First-principles data

Calculations on CaIn2Sb in P4/mmm with HSE yield an average DOS within approximately ±0.2 eV of the Fermi level of 0.398 states/eV per atom.

Calculations on KNaRbSb in P6_3mc with GGA-PBEsol (remark: without LO-TO splitting) yield an ω_max(Γ) of 150 cm⁻¹.

Calculations on BaCuPS4 in I-4 (+4.5% isotropic strain within the (001) plane) with GGA-PBEsol yield a strain energy of 13.43 meV/atom and a direction-averaged in-plane stress σip (positive for tension) of 2.092 GPa.

Calculations on CrH6La in R-3m with PET-OMat-S (machine-learned potential) yield a mean atomic volume of 9.5 Å3/atom.

Calculations on GaHf2Ni4Zn in P-3m1 (uniaxial [1-100] strain of -1.6%) with PET-OMat-S (machine-learned potential) yield a strain energy of 2.005 meV/atom and an axial stress under uniaxial loading (tensile positive) of -2.848 GPa.

With HSE06+D3(BJ), we obtain for C9H6FeO8 in P-1 a lowest zone-centre optic mode frequency (negative when imaginary) of 35.54 cm⁻¹.

Calculations on Ca2CN2H2 in P-3m1 with AM05 yield a bulk modulus of 57 GPa.

Calculations on GaTaO4 in Imm2 with r²SCAN yield a hole effective mass (harmonic mean over directions) of 2.477 m_0 and an energy relative to the ordered Cmmm structure of 33.36 meV/atom.

Calculations on Ga4SSe3Te2 in R3m with rev-vdW-DF2 yield an E_form of -0.36 eV/atom.

Calculations on CdK2S4Si in I-42m with MN15-L yield a hole effective mass (harmonic mean over directions) of 1.532 m_0.

With r²SCAN, we obtain for MnSc6SeTe in P-62m a ρ of 4.576 g cm⁻³, an average nearest-neighbour interatomic distance of 2.830 angstrom, an a of 7.557 angstrom, a c-axis lattice parameter of 7.795 angstrom and a mean bond length between the Mn site and its 6 nearest neighbours of 2.674 angstrom.

With r2SCAN+rVV10, we obtain for CaNiBr6 in R-3 (remark: doubtful) an electron effective mass m* of 2.48 m_0.

Calculations on S2SnTe2Zr in P-3m1 with BEEF-vdW yield an optical reflectivity at a wavelength of 589 nm of 38.83 %, a real part of the complex refractive index at 589 nm of 3.395, an extinction coefficient k at 589 nm of 1.698, a real part of the complex refractive index at 193 nm of 1.025 and an extinction coefficient k at 193 nm of 2.259.

Calculations on Bi2GeLa6 in Amm2 with r2SCAN+D3(BJ) yield an average DOS within approximately ±0.2 eV of the Fermi level of 1.028 states/eV per atom.

With HSE12s, we obtain for CuGdMg2 in I4/mmm a theoretical band gap Eg of 0.00 eV.

Calculations on CaGeZn in P6_3/mmc with GGA-PBEsol yield a mean atomic volume of 21.0 Å3/atom.

Calculations on Ag2AlNi3 in C2/m with GGA-PBEsol (remark: without LO-TO splitting) yield an ω_max(Γ) of 277 cm⁻¹.

Calculations on MgHgZn2Te4 in R3m with MACE-MPA-0+D3(BJ) (machine-learned potential) yield an E_form of -0.40 eV/atom.

Calculations on Ti6In2O in Fm-3m with PBEsol+DMFT yield a theoretical band gap Eg of 0.00 eV.

Experimentally, Pt2Si (I4/mmm) has a volume of 15.49 Å³/atom (diffraction). Calculations on Pt2Si (diplatinum silicide) in P6_3/mmc with GGA-PBEsol yield a mean atomic volume of 14.6 Å3/atom.

With SOGGA, we obtain for AlCsSe2 in C2/c (remark: without LO-TO splitting) an ω_max(Γ) of 436 cm⁻¹.

With PET-MAD-S 1.6 (machine-learned potential), we obtain for CaF6In in Fm-3m a mean atomic volume of 20.0 Å3/atom.

Calculations on Al7Lu3 in Cmmm with MACE-MPA-0 (machine-learned potential) yield a lowest zone-centre optic mode frequency (negative when imaginary) of 40.10 cm⁻¹.

With r²SCAN, we obtain for Ni4TaV in Pmmn an E_form of -0.25 eV/atom.